Within PET-OMAD-S (machine-learned potential), In2AuAg in Fm-3m is found to have a volume of 20.0 Å³/atom. CoB in Pnma was studied in TM, where its density of states within about 0.2 eV of the Fermi level equals 0.219 states/eV per atom. Within PBEsol, LiYSSe in R3m is found to have a volume of 20.9 Å³/atom. Within SevenNet-0 (machine-learned potential), KLaHf2O6 in P4/mmm (remark: without LO-TO splitting) is found to have a highest zone-center phonon frequency of 750 cm-1. Within r2SCAN, Sr2PtZn in P4/mmm is found to have a formation energy of -0.49 eV/atom. Ca4SbTe2Cl in I4/mmm was studied in mBEEF (remark: doubtful), where its mean electron effective mass equals 0.43 m_e. Ca2MoO5 in C2 (pressurized to 3 GPa) was studied in HSE06, where its longest distance from Ca to its first shell of neighbours equals 2.598 Å and its change in volume equals -3.626 %. Within PET-MAD-S 1.6 (machine-learned potential), Ti4GaGe in P-6m2 is found to have a bulk modulus of 126 GPa. Within PBE0, Cd2Sn2As2BiSb in C2 (uniaxial [100] strain of +1.2%) is found to have a calculated smallest direct gap of 0.565 eV, an energy relative to the unstrained cell of 0.768 meV/atom and a uniaxial stress, positive in tension of 0.612 GPa. TaNb2Pt3 in P4/mmm was studied in PBEsol+SOC (remark: doubtful: it includes the strain energy of another functional's geometry), where its formation energy equals -0.63 eV/atom. Within HSE06, Rb3ClI2 in Immm is found to have a calculated band gap of 4.84 eV. MgGeO3 in Cmcm (on the lattice of MgSiO3) was studied in WC, where its calculated smallest direct gap equals 3.612 eV. Measurements on unstrained MgGeO3 (Pbca) find an optical gap of 5.68 eV (polycrystal, 295 K, diffuse reflectance).